First-principles data

At the r2SCAN level, a nanosheet of CdBr2 (cadmium bromide) (strained -0.75% along both in-plane axes) (remark: without LO-TO splitting) shows a highest-frequency Γ mode without LO–TO splitting of 183 cm^-1.
According to PBEsol, Si2N2O (disilicon dinitride oxide) (#36) (biaxial ε∥ = +1.2%, (010) plane) (remark: without LO-TO splitting) has a highest-frequency Γ mode without LO–TO splitting of 1039 cm^-1.
According to PBEsol, Fe2SbTe (#187) (remark: without LO-TO splitting) has a highest-frequency Γ mode without LO–TO splitting of 237 cm^-1.
According to PBEsol, GeSi5 (#10) (at a pressure of 1 GPa) (remark: without LO-TO splitting) has a highest-frequency Γ mode without LO–TO splitting of 508 cm^-1.
At the PBEsol level, PaIr3 (Pm-3m) (-2.4% biaxial strain in the (001) plane) (remark: without LO-TO splitting) shows a highest-frequency Γ mode without LO–TO splitting of 189 cm^-1.
At the PBE+SOC level, rocksalt silver chloride (remark: without LO-TO splitting) shows a highest-frequency Γ mode without LO–TO splitting of 99 cm^-1. In experiments on it, the highest zone-centre phonon is 119 cm⁻¹ (25 K, far-infrared reflection).
At the MACE-MPA-0 (machine-learned potential) level, Zr5C2N3 (#166) (remark: without LO-TO splitting) shows a highest-frequency Γ mode without LO–TO splitting of 543 cm^-1.
At the PBE level, rutile magnesium fluoride (+1.6% axial strain along [110] at fixed cross-section) (remark: without LO-TO splitting) shows a highest-frequency Γ mode without LO–TO splitting of 483 cm^-1. In the lab, unstrained MgF2 (P42/mnm) shows a highest zone-centre phonon of 515 cm⁻¹ (polarized Raman scattering at room temperature).
At the PBE level, SnSi3 (#115) (biaxial ε∥ = -3%, (001) plane) (remark: without LO-TO splitting) shows a highest-frequency Γ mode without LO–TO splitting of 466 cm^-1.
At the PBE level, Sr2MgWO6 (strontium magnesium tungstate) (#87) (biaxial ε∥ = +1%, (001) plane) (remark: without LO-TO splitting) shows a highest-frequency Γ mode without LO–TO splitting of 806 cm^-1. In experiments on unstrained Sr2MgWO6 (I4/m), the highest zone-centre phonon is 857 cm⁻¹ (powder, Raman).
At the optB88-vdW level, 1T-chromium diselenide (remark: without LO-TO splitting) shows a highest-frequency Γ mode without LO–TO splitting of 242 cm^-1.
According to PET-MAD-S 1.6 (machine-learned potential), Nb3AsP2 (Cm) (remark: without LO-TO splitting) has a highest-frequency Γ mode without LO–TO splitting of 376 cm^-1.
At the PET-OMat-S+D3(BJ) (machine-learned potential) level, ZrSiTe (P4/nmm) (+1% biaxial strain in the (100) plane, other dimensions held) (remark: without LO-TO splitting) shows a highest-frequency Γ mode without LO–TO splitting of 338 cm^-1.
According to PET-MAD-S 1.6+D3(BJ) (machine-learned potential), In2SeS (#160) (remark: without LO-TO splitting) has a highest-frequency Γ mode without LO–TO splitting of 276 cm^-1.
At the GFN1-xTB (tight binding) level, a nanosheet of MoSSe (strained +2% along both in-plane axes) (remark: without LO-TO splitting) shows a highest-frequency Γ mode without LO–TO splitting of 363 cm^-1.
At the Tersoff (force field) level, zincblende SiGe (biaxial ε∥ = +1%, (001) plane) (remark: without LO-TO splitting) shows a highest-frequency Γ mode without LO–TO splitting of 445 cm^-1. As measured, Si0.5Ge0.5 (diamond-type random alloy, Fd-3m) has a highest zone-centre phonon of 490 cm⁻¹ (film, 300 K, Raman scattering).